{"formula": "Ti4C3Bi", "sg": "R-3m, rhombohedral", "xc": "r²SCAN", "volume [Å³/atom]": 13}
{"formula": "Hf2TiWNi2Si6", "sg": "Cm, monoclinic", "xc": "PET-OMat-S (machine-learned potential)", "volume [Å³/atom]": 15}
{"formula": "CaTi2In2Ga2", "sg": "Imm2, orthorhombic", "xc": "GGA-PBEsol", "volume [Å³/atom]": 19}
{"formula": "LaTl5Te4", "sg": "C2/m, monoclinic", "xc": "PET-MAD-S 1.6 (machine-learned potential)", "volume [Å³/atom]": 39}
{"formula": "Y3AlS", "sg": "R-3m, rhombohedral", "xc": "vdW-DF2", "volume [Å³/atom]": 29}
{"formula": "Tl2ZnSnS4", "sg": "C2, monoclinic", "xc": "GGA-PBEsol", "volume [Å³/atom]": 26}
{"formula": "Cs2Ca2PSb", "sg": "P4mm, tetragonal", "xc": "GGA-PBEsol", "volume [Å³/atom]": 38}
{"formula": "LaSc3Lu4S12", "sg": "Pm", "xc": "GGA-PBEsol", "volume [Å³/atom]": 21}
{"formula": "Th4N2Bi2SO", "sg": "C222, orthorhombic", "xc": "LAK", "volume [Å³/atom]": 25}
{"formula": "K2PdH3Br", "sg": "Amm2", "xc": "HSE06", "volume [Å³/atom]": 20}
{"formula": "TiIrRhAl", "sg": "Imm2, orthorhombic", "xc": "GGA-PBEsol", "volume [Å³/atom]": 14}
{"formula": "Al2Ge2O7", "sg": "Fd-3m, cubic", "xc": "MACE-MPA-0 (machine-learned potential)", "volume [Å³/atom]": 9, "experiment": "Al2Ge2O7 (C2/c): volume 11.39 Å³/atom (diffraction)"}